Computed values

PBEsol gives Al$_{3}$Fe$_{4}$Si (No. 123) (remark: without LO-TO splitting) a top optical phonon of 377 cm-1.
HSE06 predicts that Hg$_{3}$NBr$_{3}$ (No. 6) (remark: without LO-TO splitting) has a top optical phonon of 550 cm-1.
PET-OMAD-S (machine-learned potential) gives HgPbS$_{2}$ (No. 164) (remark: without LO-TO splitting) a top optical phonon of 225 cm-1.
r2SCAN predicts that WPd2 (Immm) (remark: without LO-TO splitting) has a top optical phonon of 223 cm-1.
In experiments on unstrained MoTe2 (P63/mmc), the highest zone-centre phonon is 290 cm⁻¹ (micro-Raman). rev-vdW-DF2 gives 2H-molybdenum(IV) telluride (-1% [11-20] uniaxial strain) (remark: without LO-TO splitting) a top optical phonon of 284 cm-1.
In experiments on unstrained CuInS2 (I-42d), the highest zone-centre phonon is 328 cm⁻¹ (infrared spectroscopy). PET-MAD-S 1.6 (machine-learned potential) gives chalcopyrite copper indium disulfide (No. 122) ((001) biaxial strain, ε$_{∥}$ = +3%, ε$_{⊥}$ = 0) (remark: without LO-TO splitting) a top optical phonon of 290 cm-1.
Experimentally, MgSiO3 (R-3) has a highest zone-centre phonon of 802 cm⁻¹ (powder, 293 K, Raman spectroscopy). HISS gives MgSiO3 post-perovskite (Cmcm) (remark: without LO-TO splitting) a top optical phonon of 866 cm-1.
PBEsol predicts that MgPbCdCuTe4 (P2/m) (remark: without LO-TO splitting) has a top optical phonon of 287 cm-1.
MACE-MPA-0+D3(BJ) (machine-learned potential) predicts that GaInAsSb (No. 25) (-3% [100] uniaxial strain) (remark: without LO-TO splitting) has a top optical phonon of 240 cm-1.
PBEsol predicts that AgRh$_{2}$Y$_{3}$ (No. 123) (biaxial ε$_{∥}$ = -1.5%, (001) plane) (remark: without LO-TO splitting) has a top optical phonon of 189 cm-1.
MACE-MPA-0 (machine-learned potential) predicts that Sn$_{2}$ZnY (No. 129) (biaxial ε$_{∥}$ = -1%, (001) plane) (remark: without LO-TO splitting) has a top optical phonon of 175 cm-1.
r2SCAN+D4 gives BiZnCsF$_{6}$ (No. 149) (biaxial ε$_{∥}$ = -1.5%, (10-10) plane) (remark: without LO-TO splitting) a top optical phonon of 439 cm-1.